Computed values

With rev-vdW-DF2, we obtain for an I-for-Te substitution (site 1 of 8) in MoWTi2Te8 (P3m1) (substitution level 1/24) a lattice constant a of 3.618 Å, a mean distance from the doped site to its 3 nearest neighbours of 2.819 Å and a change in volume per atom of 0.560 %.
With r²SCAN, we obtain for NbNiO4 (P2/c) a volume of 10.3 Å³ per atom.
With PBEsol, we obtain for a neutral Nb-on-vanadium antisite defect in V2Nb2CN3 (Imm2) (calculated in a cell of 32 atoms) (remark: doubtful) a density of states within about 0.4 eV of the Fermi level of 0.415 states/eV per atom.
With rSCAN, we obtain for a neutral Al vacancy (site 5 of 5) in Al10MoW (P312) (36-atom simulation cell, with respect to the elemental phases) (remark: doubtful: it includes the strain energy of another functional's geometry) a formation energy of 2.14 eV.
Calculations on a Co-for-Pd substitution in PdTe2 (Pa-3) (substitution level 1/8) with SevenNet-l3i5 (machine-learned potential) yield a substitution energy of 0.31 eV.
Calculations on Sb substituting for Se (next to 3 Hf) in HfZrSe4 (P-3m1) (1 in 16) with PBE (remark: doubtful) yield a net spin moment of the cell of 0.445 μB and a largest spin moment on one atom of 0.225 μB.
Calculations on Al4Ga3InN8 (P1) with PBE yield a volume of 11.7 Å³ per atom.
Calculations on a (010)-oriented Ti2HfN3 surface (Immm) (d_slab = 6.5 Å) with PBE yield a mean distance to the nearest neighbour of 2.111 Å, a distance between the film's outermost nuclei of 4.519 Å and a shortest distance between two atoms of 2.026 Å.
Calculations on a nanosheet of SnZrS2Se2 (Cm) (2-layer) with PBE+D3(BJ) (remark: doubtful) yield a work function of 6.02 eV.
Calculations on a neutral As vacancy (site 7 of 7) in Al3Ga4As7 (Cm) (28-atom simulation cell, with respect to the elemental phases) with LDA yield a formation energy of 3.28 eV.
With PBE+D3(BJ), we obtain for a nanosheet of NbW3Se2Te6 (Pm) (2-layer) a density of states within about 0.2 eV of the Fermi level of 0.269 states/eV per atom.
With PBE0, we obtain for As substituting for Se (next to 3 Ti) in ZrTiS2Se2 (P3m1) (12.5% As) (remark: doubtful) a net spin moment of the cell of 0.500 μB and a largest spin moment on one atom of 0.037 μB.
With PBE+D3, we obtain for a (100)-oriented AlIn4P5 surface (Imm2) (d_slab = 6.2 Å) an ionization potential of 5.28 eV.
Calculations on the (11-20) surface of FeMnSSe (R3m) (7.0 Å film) with WC (remark: doubtful) yield a density of states within about 0.2 eV of the Fermi level of 0.741 states/eV per atom, a spin polarisation near the Fermi level of -10.95 % and a largest spin moment on one atom of 3.323 μB.
With r2SCAN+rVV10, we obtain for a Nb-for-Hf substitution in TaHfS3Se (P3m1) (substitution level 1/4) a substitution energy of 2.03 eV.
Calculations on a nanosheet of TiGePTe2 (R3m) (2-layer) with r2SCAN+D3(BJ)-ATM (remark: doubtful) yield a work function of 5.23 eV.
With r²SCAN, we obtain for a (010)-oriented monoclinic ZrLi2O3 surface (d_slab = 13.6 Å) (remark: doubtful: it includes the strain energy of another functional's geometry) a surface energy of 2.57 J/m².
Calculations on an In-for-Si substitution (next to 4 Si) in Si5C3 (P-43m) (substitution level 1/20) with PBE (remark: doubtful: it includes the strain energy of another functional's geometry) yield a substitution energy of 4.19 eV.
Calculations on TaTlS3 (Pnma) with PBEsol yield a volume of 22.3 Å³ per atom. In the lab, it shows a volume of 22.97 Å³/atom (diffraction).
Calculations on a (010)-oriented WNb2TaO8 surface (Cmm2) (d_slab = 7.0 Å) with PBE (remark: doubtful: it includes the strain energy of another functional's geometry) yield a surface energy of 1.04 J/m².
With PBEsol, we obtain for a Se-for-Br substitution in LiH2OBr (Cmcm) (substitution level 1/8) a lattice constant a of 8.169 Å, a lattice constant b of 7.819 Å, a lattice constant c of 7.689 Å, a mean distance from the doped site to its 2 nearest neighbours of 2.276 Å and a change in volume per atom of -0.043 %.
With PBE, we obtain for a (110)-oriented fluorite-type CoSi2 surface (d_slab = 5.7 Å) a surface energy of 1.67 J/m².
With HSE06, we obtain for a sheet of PtS2 an ionization potential of 7.02 eV.
Calculations on Pb6S5Se (C2/m) with LAK yield a computed band gap of 1.11 eV.
Calculations on SnGeSi2O8 (C2) with LDA yield a computed band gap of 3.17 eV.
With r²SCAN, we obtain for Br substituting for S (4-fold site) in a sheet of CaBiS2F (25% Br) (remark: doubtful) a work function of 5.98 eV.
With HSE03, we obtain for P substituting for Se in a sheet of MoSe2 (12.5% P) a work function of 5.54 eV.
Calculations on HfSiC2 (P63mc) with HSE06@PBE yield a computed widest gap near the Fermi level of 1.716 eV and a computed gap between filled and empty levels of 1.716 eV.
With PBEsol, we obtain for Ge3Sn3N8 (C2) a mean electron effective mass of 0.12 electron masses.
With PBEsol, we obtain for a neutral Al vacancy (next to 8 Al and 4 Ta) in TiWTa4Al18 (Cmmm) (48-atom cell) a density of states within about 0.4 eV of the Fermi level of 0.281 states/eV per atom.
Calculations on the (10-10) surface of α-NiS (P63/mmc) (8.8 Å film) with PBE (remark: doubtful: it includes the strain energy of another functional's geometry) yield a surface energy of 0.42 J/m².
With SevenNet-l3i5 (machine-learned potential), we obtain for a N-for-O substitution (next to 1 Nb and 1 Ta) in NbTaO5 (P21/m) (substitution level 1/20) a substitution energy of 4.37 eV.